First-principles data

1. rock-salt LiCl (Fm-3m): DFT-PBE isotropic aggregate VP 5.363 km/s, transverse acoustic velocity vT in polycrystalline form 3.145 km/s, Debye temperature from elastic constants 403.3 K; vs experiment: longitudinal speed of sound 5.26 km/s (298 K), transverse speed of sound 3.058 km/s (298 K), Debye temperature 422 K (calorimetric, limit T to 0 K)